Zn₂Ga₂O₅ in R3m, +1.5% biaxial strain in the (10-10) plane
functional: r²SCAN
ΔE vs. the undeformed cell: 3.516 meV per atom
half-trace of the in-plane stress tensor (compression negative): 3.445 GPa

K2YBiS4 in P2/m
functional: LDA
conduction-band effective mass: 0.39 m0

BaPtNiAs₂ in I-4m2
functional: SevenNet-0 (machine-learned potential)
V/N: 21.7 Å³ per atom

IrAgCu₃ in Cm, +3.6% biaxial strain in the (001) plane
functional: LDA
N(E) within ~0.2 eV of E_F: 0.607 states/eV per atom

BaIrNiCu in R3m
functional: PET-OMat-S (machine-learned potential)
V/N: 21.4 Å³ per atom

V₃Co₂Ir in C2/m
functional: MACE-MPA-0 (machine-learned potential)
bulk modulus B: 214 GPa

gold in Fm-3m, -1.5% biaxial strain in the (111) plane
functional: N12
N(E) within ~0.2 eV of E_F: 0.276 states/eV per atom
average band velocity magnitude at E_F: 13.79 10⁵ m/s
direction-averaged ω_p: 9.033 eV
in-plane Drude plasma frequency: 9.078 eV
c-axis Drude plasma frequency: 8.943 eV
orientation-averaged ρλ product: 8.426 10⁻¹⁶ Ω m²
measured: unstrained Au (Fm-3m): plasma energy = 8.45 eV (Drude fit to optical data), plasma energy = 9.01 eV (unscreened Drude value), plasma energy = 8.6 eV (Drude fit to optical data)

dititanium carbide in R-3m
functional: rMS-RPBEl
remark: doubtful: it includes the strain energy of another functional's geometry
E_f: -0.68 eV per atom

Sr₃ZnN₂O in P4/mmm
functional: GGA-PBEsol
conduction-band effective mass: 0.54 m0

Ca2Cu2Sn in Cmmm, on the lattice of Y2Cu2Sn
functional: GGA-PBEsol
mean nearest-neighbour distance: 2.712 angstrom
average of the 6 shortest interatomic distances from the Ca site: 2.933 angstrom

Mn₅SSe₃Te in R3m
functional: GGA-PBEsol
remark: not the ground state
N(E) within ~0.2 eV of E_F: 0.573 states/eV per atom
spin polarization P close to the Fermi level: -43.55 %
maximum local spin moment: 4.323 μB

KNa₂ZnH₅ in Immm
functional: PBEsol+D3
computed minimum direct band gap: 1.757 eV